Calculated properties

1. Co2P in No. 225, +0.75% (001) biaxial strain: LDA theoretical energy band gap 0.00 eV
2. PbSiGe2 in No. 160, lattice fixed to that of SnSiGe2: PBE density of states within about 0.2 eV of the Fermi energy 0.134 states/eV per atom
3. Fe6PtNi in No. 123: LDA total magnetic moment per atom 2.10 μB/atom
4. SnSiO4 in P63mc: r2SCAN+rVV10 (remark: doubtful) hole effective mass (harmonic mean over directions) 2.819 m0
5. Ge5SiN8 in I-4, -1% biaxial strain in the (001) plane: PBEsol mean atomic volume 10.9 A^3/atom
6. NaCs3BrICl2 in No. 123: PBEsol average electron effective mass 0.45 m0
7. ScInTiSiO7 in P1: PBEsol hole effective mass (harmonic mean over directions) 1.721 m0
8. Ge2PBr, sheet: LDA (remark: without LO-TO splitting) highest optical phonon frequency at Γ 378 cm⁻¹
9. Hf2SeSF4 in P4/mmm: PBE unit cell dimension a 4.178 Å, lattice parameter c 19.92 Å, crystal density 5.197 g/cm3, average nearest-neighbour interatomic distance 2.188 Å
10. InAl2 in No. 63: r2SCAN unit cell dimension a 4.056 Å, unit-cell parameter b 14.33 Å, lattice parameter c 4.148 Å, crystal density 4.649 g/cm3, average nearest-neighbour interatomic distance 2.846 Å
11. SrPbTi2O6 in No. 121: MACE-MPA-0 (machine-learned potential) mean atomic volume 12.4 A^3/atom
12. Y4SiO8 in No. 12, 1.5 GPa: PBEsol (remark: doubtful) hole effective mass (harmonic mean over directions) 3.584 m0
13. HfZr2TiN4 in Pmm2, +2% biaxial strain in the (001) plane, other dimensions held: r2SCAN (remark: doubtful: the k-mesh, or the interpolation on it, may be too coarse) density of states within about 0.2 eV of the Fermi energy 0.303 states/eV per atom
14. LuGa3Te4 in No. 97: r2SCAN+rVV10 density of states within about 0.2 eV of the Fermi energy 0.328 states/eV per atom
15. LiCu2 in No. 164, lattice fixed to that of LiAg2: WC density of states within about 0.2 eV of the Fermi energy 0.357 states/eV per atom, mean Fermi velocity ⟨v_F⟩ 8.789 10⁵ m/s
16. CdZnTiSe4 in No. 82, -3% (001) biaxial strain: PBEsol (remark: doubtful) average electron effective mass 0.84 m0
17. GeSi3O8 in P-4m2: PBE0@PBE theoretical energy band gap 7.52 eV
18. SnGeSiO6 in No. 3: HSE06@PBE theoretical minimum direct energy gap 4.754 eV
19. RbK3Se2 in No. 191: PBEsol softest optical mode frequency at q = 0 (negative if unstable) -49.64 cm⁻¹
20. BiNbTe4 in No. 11: PET-MAD-S 1.6 (machine-learned potential) mean atomic volume 31.7 A^3/atom
21. AlB3N3P in No. 44, 1.5 GPa: HSE06@PBE theoretical minimum direct energy gap 2.986 eV
22. stannite-type Cu2ZnSnS4, +1.5% (110) biaxial strain: PBEsol strain along the (110) plane normal -1.184 %
23. GeSi2O6 in No. 21: PBE average electron effective mass 0.54 m0
24. RuCoSi4 in No. 123: PET-OMat-S (machine-learned potential) (remark: without LO-TO splitting) highest optical phonon frequency at Γ 343 cm⁻¹
25. Fe6Zn2CSe in No. 123: MACE-MPA-0 (machine-learned potential) softest optical mode frequency at q = 0 (negative if unstable) -203.8 cm⁻¹
26. WMoS4, sheet, -1.5% uniaxial strain along a shortest lattice vector: PBE ionization potential (IP) 5.78 eV
27. ZrMoC2 in No. 123, +1.5% strain applied along the [001] axis: PBEsol theoretical energy band gap 0.00 eV
28. L12 Ni3Fe: revTPSS mean atomic volume 10.6 A^3/atom; vs lab value: volume = 11.14 Å³/atom (diffraction)
29. MoS2, sheet: LDA unit cell dimension a 3.123 Å, average nearest-neighbour interatomic distance 2.381 Å, thickness d from the bottommost to the topmost atom 3.111 Å
30. MnSb4 in C2/m: PBEsol average nearest-neighbor distance at the 4-coordinate Sb site 2.792 Å
31. Sb2Te3 in R-3m: PBE+D3(BJ) arithmetic mean of the Voigt and Reuss shear moduli 25.83 GPa, aggregate Young's modulus Y (VRH) 63.99 GPa, stiffness matrix element C11 81.36 GPa, stiffness matrix element C12 20.08 GPa, stiffness matrix element C13 28.59 GPa, stiffness matrix element C33 53.76 GPa; vs lab value: shear modulus = 18 GPa (polycrystal, 300 K, resonant ultrasound), Young's modulus = 45 GPa (polycrystal, 300 K, resonant ultrasound)
32. CdZnTe2 in No. 156: BLYP theoretical energy band gap 0.72 eV